Calculations on orthorhombic S1 Sn8 Te7 (Pmmm) (-1% (100) biaxial strain) with PET-OMAD-S (machine-learned potential) yield an average volume per atom of 29.7 Å³/atom.
Calculations on 2H-BaMnO3 (P6_3/mmc) (magnetic ordering: ferromagnetic) with PBEsol yield an average volume per atom of 13.5 Å³/atom. Experimentally, BaMnO3 (P63/mmc) has a volume of 13.54 Å³/atom (diffraction).
With PBEsol, we obtain for cubic Pd4 Sc1 Zr1 (F-43m) an average volume per atom of 16.8 Å³/atom.
With PBE, we obtain for orthorhombic Al2 Nb3 Ta3 (Pmm2) an average volume per atom of 17.6 Å³/atom.
With PBE, we obtain for tetragonal O4 Si1 Sn1 (I-4m2) an average volume per atom of 11.6 Å³/atom.
With SevenNet-l3i5 (machine-learned potential), we obtain for tetragonal Fe1 Pd6 Pt1 (P4/mmm) an average volume per atom of 15.0 Å³/atom.
With r2SCAN, we obtain for LiCd (Pm-3m) (at 1 GPa) an average volume per atom of 17.4 Å³/atom.
Calculations on orthorhombic Co1 P1 W1 (Pnma) with PBEsol yield an average volume per atom of 11.9 Å³/atom.
Calculations on tetragonal O6 Sc1 Sn2 Ta1 (P4/mmm) with SevenNet-l3i5 (machine-learned potential) yield an average volume per atom of 13.6 Å³/atom.
With PBEsol, we obtain for violarite (FeNi2S4) (Fd-3m) (+0.75% biaxial strain in the (111) plane) an average volume per atom of 14.2 Å³/atom. Experiment gives unstrained FeNi2S4 (Fd-3m) a volume of 15.14 Å³/atom (diffraction).
With LDA, we obtain for trigonal Bi2 Sb1 Se3 (P3m1) an average volume per atom of 27.7 Å³/atom.
Calculations on WMoSSe3 (P3m1) with CHGNet 0.3.0+D3(BJ) (machine-learned potential) yield an average volume per atom of 19.2 Å³/atom.